Simulation summary

compound	symmetry	case	measured	theory	remark	result
AgAlS2	P3m1	-	a = 3.5, c = 6.84 Å (diffraction)	r2SCAN	-	a 3.513 Å; lattice parameter c 6.848 Å
Ag3Pd5	No. 44	-	-	r2SCAN+D3(BJ)-ATM	-	theoretical bandgap energy 0.00 eV
LiLaAg2P2	-	(10-10) film, about 15 Å thick (on the ordered crystal's own axes)	-	mBEEF	-	electron affinity 4.35 eV
Cu2CdSiSSe3(010) surface	No. 8	8.0 Å thick	-	N12-SX	-	electron affinity 3.79 eV
RuIr3	No. 139	Fe(Ir) (site 2 of 2), 1 out of 24	-	HSE06	-	DOS within ~0.4 eV of EF 0.629 states/eV per atom; spin polarization P close to the Fermi level -1.99 %; maximum atom-resolved spin moment 3.626 μB
CoSn4(110) surface	No. 68	5.4 Å thick	-	r2SCAN	-	E_surf 0.51 J/m^2
Mg3ScPt12	No. 123	Mg(Pt)^× (site 3 of 5), 32 atoms/cell	-	PBEsol	-	DOS within ~0.4 eV of EF 0.692 states/eV per atom
HfTe4	P4/mcc	-	-	PBEsol	-	DOS within ~0.2 eV of EF 0.275 states/eV per atom; G_Hill 24.48 GPa; VRH Young's modulus 57.60 GPa; C11 79.59 GPa; C12 16.26 GPa; C13 6.62 GPa
SrPtCuAl5(010) surface	No. 44	18.2 Å thick	-	r2SCAN	-	E_surf 1.31 J/m^2
PuOBr(100) surface	No. 129	4.0 Å thick	-	HSE06	-	net magnetization 1.67 μB/atom
SrCa2Al(110) surface	No. 99	5.4 Å thick	-	AM05	doubtful	DOS within ~0.2 eV of EF 1.028 states/eV per atom
PtNi2CuAl4	No. 99	-	-	SG4	-	DOS within ~0.2 eV of EF 0.323 states/eV per atom
TiRuRhZn	No. 99	Zn(Ru)^×, 32 atoms/cell	-	r2SCAN	-	mean outward relaxation of the nearest neighbours around the defect 0.010 Å; largest host-atom relaxation distance 0.067 Å
Ru2CoCu	P-6m2	(11-20) surface, 3.9 Å film	-	PBEsol	-	E_surf 2.87 J/m^2
ordered HfTa0.5Nb0.5O4	No. 35	-	-	r2SCAN	-	formation energy from the elements -3.20 eV per atom
BeZn2SeTe2	No. 156	-	-	LDA	-	electron band mass 0.10 m_0